Computed values

## LaAuSb (lanthanum gold antimonide) in P6_3mc
DFT (r2SCAN) results
average volume per atom: 27.4 Å^3/atom
experiment: LaAuSb (P63/mmc): volume = 26.13 Å³/atom (295 K, diffraction)

## RbNiO2 (rubidium nickel oxide) in I-42d
r²SCAN+U results
calculated direct band gap: 1.87 eV

## LiBiO2 in Cc
hybrid DFT (HSE06) results
calculated bandgap: 1.88 eV

## LiCaF3 (lithium calcium fluoride) in Pnma
r²SCAN+rVV10 results
total magnetic moment per atom: 0.00 μB per atom

## CsGaS3 in P21/c
r²SCAN+rVV10 results
average volume per atom: 28.3 Å^3/atom

## RbTl4F5 (rubidium thallium fluoride) in I4/m
DFT (r2SCAN) results
total magnetic moment per atom: 0.00 μB per atom

## Ru2ZrGe (ruthenium zirconium germanide) in Fm-3m
DFT (r2SCAN) results
formation energy per atom: -0.66 eV per atom

## tin(II) oxide in P31c
DFT (PBE) results
average volume per atom: 20.7 Å^3/atom
experiment: SnO (P4/nmm): volume = 18.13 Å³/atom (296 K, diffraction)

## Na4OsO5 (sodium osmium oxide) in I4/m
DFT (r2SCAN) results
theoretical density: 5.06 g/cm³
ΔE vs. competing phases: 80 meV atom⁻¹
energy of cohesion: 4.19 eV per atom

## Rb2CrO3 in Cmce
r²SCAN+U results
theoretical density: 3.95 g/cm³
ΔE vs. competing phases: 31 meV atom⁻¹

## Tl5ScO4 (thallium scandium oxide) in C2/c
r²SCAN+rVV10 results
theoretical density: 9.34 g/cm³
energy of cohesion: 4.17 eV per atom

## LiTi3O5 (lithium titanium oxide) in Cm, compare: mixture
DFT (LDA) results
V_0 (LDA): 9.14 Å^3/atom
energy of formation ΔE_f (DFT-LDA): -3.157 eV per atom
maximum local magnetic moment (LDA): 0.00 μB